First-principles data

According to EAM (force field), Ta₃W₂Zr (space group P4/mmm) (under uniaxial strain of +3% in the [001] direction, other dimensions fixed) (remark: without LO-TO splitting) has a top zone-centre optical mode of 171 1/cm. According to GFN1-xTB (tight binding), Pd7Zn (space group I4/mmm) (remark: without LO-TO splitting) has a top zone-centre optical mode of 179 1/cm. At the rVV10 level, NaH2N (space group P-421m) (-1% biaxial strain in the (001) plane) (remark: without LO-TO splitting) shows a top zone-centre optical mode of 3267 1/cm. Experimentally, unstrained NaH2N (Fddd) has a highest zone-centre phonon of 3261 cm⁻¹ (powder, 295 K, Raman spectroscopy). At the rVV10 level, NOF (space group P212121) (at 3 GPa) (remark: doubtful: the cells may differ in a second way, such as a distortion that only some of them made, so their differences needn't come from the stated change; without LO-TO splitting) shows a top zone-centre optical mode of 2050 1/cm. At the MACE-MPA-0 (machine-learned potential) level, Ag₃AuNi₂ (space group P4/mmm) (remark: without LO-TO splitting) shows a top zone-centre optical mode of 190 1/cm. According to PBEsol, ordered Mg₀.₇₅Hg₀.₂₅Te (space group P-43m) (at a pressure of 6 GPa) (remark: without LO-TO splitting) has a top zone-centre optical mode of 309 1/cm. According to PET-MAD-S 1.6 (machine-learned potential), Au2SnSTe2 (space group P3m1) (on the lattice of In2SnSTe2) (remark: doubtful: a control may not isolate what it is meant to, or may not be quite as described; without LO-TO splitting) has a top zone-centre optical mode of 193 1/cm. According to r2SCAN, Co₃CuTi₄ (space group Pmmm) (+3% [100]/[010] shear strain) (remark: doubtful; without LO-TO splitting) has a top zone-centre optical mode of 297 1/cm. According to r2SCAN, Ca₃PbSn₂Te₆ (space group C2/m) (biaxial ε∥ = +0.5%, (001) plane) (remark: without LO-TO splitting) has a top zone-centre optical mode of 161 1/cm. At the r2SCAN level, Ge₂S₂SnTe (space group P3m1) (remark: doubtful: it relaxed to a cell whose proportions differ from the given one's by over 8%; without LO-TO splitting) shows a top zone-centre optical mode of 253 1/cm. According to PET-OMat-S (machine-learned potential), CoNiSc₂Zn₂Zr₂ (space group I4mm) (remark: without LO-TO splitting) has a top zone-centre optical mode of 242 1/cm. At the PBEsol level, AgK₃O₂ (space group Ibam) (remark: without LO-TO splitting) shows a top zone-centre optical mode of 439 1/cm. According to r2SCAN, Cl₆KV (space group R-3) (remark: without LO-TO splitting) has a top zone-centre optical mode of 349 1/cm. According to MACE-MPA-0 (machine-learned potential), C₄NbSiTa₂ (space group P3m1) (remark: without LO-TO splitting) has a top zone-centre optical mode of 562 1/cm. According to LDA, IrRhCdGa (space group F-43m) (remark: without LO-TO splitting) has a top zone-centre optical mode of 221 1/cm. According to LDA, C54 titanium digermanide (under uniaxial strain of -1% in the [001] direction) (remark: without LO-TO splitting) has a top zone-centre optical mode of 335 1/cm. At the r2SCAN level, CdAlSbS (space group R3m) (remark: without LO-TO splitting) shows a top zone-centre optical mode of 409 1/cm. At the PET-OMat-S (machine-learned potential) level, chalcopyrite zinc germanium arsenide ((110) biaxial strain, ε∥ = +3.6%, ε⊥ = 0) (remark: without LO-TO splitting) shows a top zone-centre optical mode of 242 1/cm. Experimentally, unstrained ZnGeAs2 (I-42d) has a highest zone-centre phonon of 276 cm⁻¹ (room-temperature micro-Raman). At the PBEsol level, Pb₂Se₃Sn (space group P-3m1) (remark: without LO-TO splitting) shows a top zone-centre optical mode of 154 1/cm. At the r2SCAN+D3(BJ) level, CdMg₂O₄Zn (space group I-42m) (biaxial ε∥ = +2.4%, (001) plane) (remark: without LO-TO splitting) shows a top zone-centre optical mode of 534 1/cm. According to PBEsol, inverse Heusler CoSiTi₂ (remark: without LO-TO splitting) has a top zone-centre optical mode of 338 1/cm. At the HSE06 level, ClCsKO₂ (space group Cm) (remark: without LO-TO splitting) shows a top zone-centre optical mode of 1263 1/cm. At the LDA level, InCdF3 (space group Pm-3m) (remark: without LO-TO splitting) shows a top zone-centre optical mode of 460 1/cm. According to MACE-MPA-0 (machine-learned potential), Ti4TaCu3 (space group P4/mmm) (remark: without LO-TO splitting) has a top zone-centre optical mode of 227 1/cm.